revPBE run on MoB4 (molybdenum tetraboride) in Immm, (110) facet, 15.2 Å thick film finished: work function = 4.9 eV
PBEsol run on MoTe2 (molybdenum ditelluride), bismuth replacing molybdenum in a sheet, Bi doping level: 12.5% finished: work function = 4.7 eV
rVV10 run on ordered NiP0.5As0.5 in P-6m2, (11-20) facet, 3.5 Å thick film finished: work function = 4.8 eV
PBE run on Y2C2IBr, neutral Y vacancy (site 1 of 2) in a sheet, 24-atom cell (remark: doubtful) finished: work function = 4.3 eV
r2SCAN+D3(BJ) run on YCl in R-3m, sheet, 1 layer finished: work function = 4.7 eV
AM05 run on Hg2AsI in R3m, (11-20) facet, 8.9 Å thick film (remark: doubtful) finished: work function = 5.1 eV
PBE run on Ag (silver), thin (0001)-oriented layer, ca. 14 Å thick, outermost silver exchanged for nickel finished: work function = 4.7 eV
HSE06 run on Pb2SnSe3 in Immm, (100) facet, 10.7 Å thick film (remark: doubtful: the step to a band edge, which was taken from another method's bands, may not hold here) finished: work function = 4.2 eV
PBEsol run on fcc copper, (111) facet, 10.3 Å thick film finished: work function = 5.0 eV [observed: work function = 4.9 eV (fcc, (111) face, STM local work function spectroscopy)]
optB88-vdW run on PdTe2 (palladium ditelluride) in P-3m1, (10-10) facet, 7.0 Å thick film finished: work function = 4.8 eV
rSCAN run on Ge2SiC in R3m, (11-20) surface, 5.3 Å film finished: work function = 4.7 eV
PBE run on PtCu6 in C2/m, (100) facet, 8.6 Å thick film finished: work function = 4.6 eV
LDA run on AgSe in C2/c, (010) surface, 8.2 Å film finished: work function = 5.2 eV
AM05 run on PdAl2 in Fm-3m, (111) surface, 13.7 Å film finished: work function = 4.0 eV
PBE run on Au6Cu in R-3m, (11-20) facet, 5.8 Å thick film finished: work function = 4.9 eV
PBE run on Si3C, thin (11-20)-oriented layer, thickness ≈ 8 Å finished: work function = 4.7 eV
PBEsol run on bismuth-I, (0001) facet, 7.8 Å thick film finished: work function = 4.2 eV [observed: Bi (rhombohedral, R-3m): work function = 4.4 eV (photoelectric)]
PBEsol run on HgLiTe in Pnma, (100) facet, 15.7 Å thick film (remark: doubtful: the cells may differ in a second way, such as a distortion that only some of them made, so their differences needn't come from the stated change) finished: work function = 4.8 eV